First-principles data

According to GGA-PBEsol, GaAl₂ [I4/mmm] (pressurized to 5 GPa) (remark: doubtful) has a unit cell dimension c of 11.54 Å and a shortest center-to-vertex distance in the Ga coordination polyhedron of 2.787 Å. According to r²SCAN, TiTaN2 [P3m1] has an average DOS within approximately ±0.2 eV of the Fermi level of 0.688 states/eV per atom and a mean Fermi velocity ⟨v_F⟩ of 2.776 10⁵ m/s. According to r²SCAN, Tl₄PbTe₃ [I4/mcm] (+2.25% (001) biaxial strain) has a cell parameter a of 9.162 Å, a unit cell dimension c of 13.08 Å, a ρ_calc of 8.517 g/cc, a mean nearest-neighbor separation of 3.218 Å, a shortest center-to-vertex distance in the Tl coordination polyhedron of 3.200 Å and a first-shell Tl bond distance (max.) of 3.787 Å. Experimentally, unstrained Tl4PbTe3 (tetragonal, I4/mcm) has a density of 9.07 g/cm³ (experimental density). Experimentally, unstrained Tl4PbTe3 (I4/mcm) has a = 8.849, c = 13.059 Å (diffraction). According to GGA-PBEsol, TaVS₅ [I4mm] (pressurized to 1 GPa) has a cell parameter a of 6.249 Å, a unit cell dimension c of 10.93 Å, a ρ_calc of 3.052 g/cc, a mean nearest-neighbor separation of 2.202 Å, a shortest center-to-vertex distance in the V coordination polyhedron of 2.148 Å and a first-shell V bond distance (max.) of 2.220 Å. According to optB86b-vdW, CdAs [Fm-3m] has an average DOS within approximately ±0.2 eV of the Fermi level of 0.577 states/eV per atom and a mean Fermi velocity ⟨v_F⟩ of 8.850 10⁵ m/s. At the GFN1-xTB (tight binding) level, SnSi₂Ge₃ [Imm2] (+1.2% (001) biaxial strain) (remark: without LO-TO splitting) shows a highest phonon wavenumber at q = 0 (without LO–TO splitting) of 344 1/cm. According to GW (G₀W₀@PBE), ordered Sc₀.₅Ga₀.₅N [Pmmn] has a calculated smallest direct gap of 2.670 eV. According to GGA-PBEsol, LiScO2 [P-6m2] (remark: doubtful) has an electron effective mass m* of 0.87 m_0. According to GGA-PBE, Fe [I4/mmm] (shear strain of +2.25% between the [100] and [001] directions) has an average DOS within approximately ±0.4 eV of the Fermi level of 1.283 states/eV per atom, a max. atomic spin moment m_s of 1.588 Bohr magnetons, a ΔE vs. the undeformed cell of 2.728 meV per atom and a shearing stress (τ) of 3.682 GPa. Experimentally, unstrained Fe (γ (fcc), Fm-3m) has an ordered moment of 0.7 μB (for Fe, approximate, metastable γ-Fe at low temperature). At the GGA-PBE level, Co₂Ag₂AlAs [P3m1] shows a formation energy of 0.1 eV per atom. According to PBE+D3(BJ), ordered TiSe₁.₅S₀.₅ [Cm] has a ρ_calc of 5.062 g/cc, a mean nearest-neighbor separation of 2.471 Å, a cell parameter a of 13.05 Å, a b lattice parameter of 3.444 Å, a unit cell dimension c of 5.979 Å and a cell angle beta (conventional cell) of 117.1 degrees. At the GGA-PBE level, MnZn₃ [P4/mmm] (under biaxial strain of +2.25% in the (100) plane, other dimensions fixed) shows a mean nearest-neighbor separation of 2.696 Å, a shortest center-to-vertex distance in the Zn coordination polyhedron of 2.696 Å and a first-shell Zn bond distance (max.) of 2.773 Å. According to Buckingham (force field), TiO₂ [Pnma] has a cell volume per atom of 17 A^3/atom. In the lab, TiO2 (P42/mnm) shows a volume of 10.41 Å³/atom (diffraction). At the GGA-PBEsol level, Ti₅C₂N₃ [R-3m] shows an average DOS within approximately ±0.2 eV of the Fermi level of 0.324 states/eV per atom. According to AM05, SnHfS₄ [P-3m1] has a hole effective mass m_h* harmonically averaged over directions of 0.719 m_0. At the WC level, cubic SrTiO₃ shows a calculated band gap E_g of 1.8 eV. When it is measured, the band gap is 3.3 eV (perovskite). According to GGA-PBE, alpha-WC (-1% (0001) biaxial strain) has a lowest q = 0 optical phonon frequency ν_opt (minus sign if imaginary) of 574.9 1/cm. According to WC, ScTaO4 [I-4m2] has a calculated smallest direct gap of 2.961 eV. At the LDA level, rhombohedral GeTe shows a lowest q = 0 optical phonon frequency ν_opt (minus sign if imaginary) of 81.95 1/cm. At the GGA-PBE level, PbSiO₄ [Cmmm] shows a formation energy of -1.5 eV per atom. At the revTPSS level, ordered Sn₁.₅GeSi₀.₅N₄ [Pm] shows a calculated smallest direct gap of 0.889 eV. At the GGA-PBE level, face-centered cubic Ta shows an average DOS within approximately ±0.2 eV of the Fermi level of 1.227 states/eV per atom, a mean Fermi velocity ⟨v_F⟩ of 5.526 10⁵ m/s and an energy difference ΔE with respect to the P42/mnm phase of 238.7 meV per atom. At the PET-MAD-S 1.6 (machine-learned potential) level, ordered Mg₀.₇₅Cd₀.₂₅F₂ [Pm-3m] shows a formation energy of -3.4 eV per atom. According to PET-OMAD-S (machine-learned potential), cubic Ti₃Sb (uniaxial [110] strain of -1%) has a cell volume per atom of 17 A^3/atom. When unstrained Ti3Sb (Pm-3n) is measured, the volume is 17.76 Å³/atom (diffraction).